Simulation summary

Task: estimate the PBE0 result for Zn2GePbP4 [I-4].
Answer: computed direct band gap 1.863 eV

Q: What does HSE give for NaZnF3 [R3c]?
A: The computed direct band gap is 6.207 eV.

Q: What does SCAN0 give for HHgOF [Pmn2_1] (on the lattice of HCdOF)?
A: The computed direct band gap is 2.601 eV.

Q: What does M08-HX give for SrZrN2 (strontium zirconium nitride) [R-3m]?
A: The computed direct band gap is 4.042 eV.

Q: What does HSE06+D3 give for C18H14O2Se2 [P-1] (+1.5% biaxial strain in the (001) plane)?
A: The computed direct band gap is 1.710 eV, the E(ε) − E(0) is -0.018 meV atom⁻¹ and the mean in-plane normal stress in the tension-positive convention is 0.158 GPa.

Task: estimate the CAM-B3LYP result for Lu2SSe2 [Immm] (+2% uniaxial strain along [001]).
Answer: computed direct band gap 5.180 eV

Task: estimate the HSE result for lead metasilicate [Amm2].
Answer: computed direct band gap 2.286 eV

Q: What does HSE06+D3 give for InAlS2Se [Cmc2_1] (+1.5% biaxial strain in the (010) plane)?
A: The computed direct band gap is 2.645 eV, the E(ε) − E(0) is 4.018 meV atom⁻¹ and the mean in-plane normal stress in the tension-positive convention is 1.863 GPa.

Task: estimate the DD-RSH-CAM result for Pb2SnO4 [I4/mmm] (on the lattice of Ba2SnO4).
Answer: computed direct band gap 3.635 eV

When SnS2 (CdI2 type (C6), P-3m1) at ambient pressure is measured, the smallest direct gap is 2.88 eV (direct transition, optical absorption).
Task: estimate the B1WC result for tin disulfide [Fd-3m] (at 3 GPa).
Answer: computed direct band gap 2.222 eV

Task: estimate the HSE06+D3(BJ) result for HfZrS2Se2 [C2/m].
Answer: computed direct band gap 1.167 eV

Task: estimate the r2SCAN+D3(BJ) result for C7H6Bi2 [P2_1].
Answer: computed direct band gap 1.254 eV

Q: What does HSE06+D3 give for SbSe2 [C2/m] (+2% biaxial strain in the (001) plane, other dimensions held)?
A: The computed direct band gap is 1.336 eV, the E(ε) − E(0) is 6.532 meV atom⁻¹ and the mean in-plane normal stress in the tension-positive convention is 1.889 GPa.

Task: estimate the HSE06+D3(BJ) result for C16H10CdN4O2 [P-1].
Answer: computed direct band gap 3.485 eV and directionally averaged hole effective mass (harmonic mean) 2.366 m_e

Q: What does GW (G0W0 from r2SCAN) give for cadmium metaborate [I4/m] (-2.4% uniaxial strain along [001])?
A: The computed direct band gap is 5.869 eV.

Q: What does N12 give for Sn3Se5Te [R3]?
A: The computed direct band gap is 0.538 eV.

Q: What does rev-vdW-DF2 give for Mo2VReS8 (molybdenum vanadium rhenium sulfide) [Imm2] (+2.4% biaxial strain in the (010) plane)?
A: The computed direct band gap is 0.801 eV.

Q: What does revM06 give for Bi3SbV4O16 [P2] (+1.6% biaxial strain in the (100) plane, other dimensions held)?
A: The computed direct band gap is 4.954 eV.

Q: What does HSE give for In2ZrCl6 (indium zirconium chloride) [P-3m1] (on the lattice of In2TiCl6)?
A: The computed direct band gap is 3.699 eV.

Task: estimate the HSE result for BaSr2CaS4 (barium strontium calcium sulfide) [Cmmm] (-1% biaxial strain in the (001) plane).
Answer: computed direct band gap 3.220 eV, directionally averaged hole effective mass (harmonic mean) 0.533 m_e, E(ε) − E(0) 1.755 meV atom⁻¹ and mean in-plane normal stress in the tension-positive convention -1.068 GPa

Q: What does HSE give for InB3N2P2 [Pmm2] (+3% biaxial strain in the (010) plane)?
A: The computed direct band gap is 0.823 eV and the median energy of optical transitions is 2.748 eV.

In experiments on unstrained CdSnO3 (Pnma), the band gap is 3.0 eV (powder).
Q: What does GGA-PBEsol give for cadmium metastannate [R-3c] (+1% biaxial strain in the (0001) plane)?
A: The computed direct band gap is 0.657 eV.

Task: estimate the vdW-DF-C09 result for In2O2ClBr [Pmm2] (on the lattice of Tl2O2ClBr).
Answer: computed direct band gap 2.099 eV

Q: What does B3PW91 give for CHF3 [P63] (at 8 GPa)?
A: The computed direct band gap is 12.95 eV.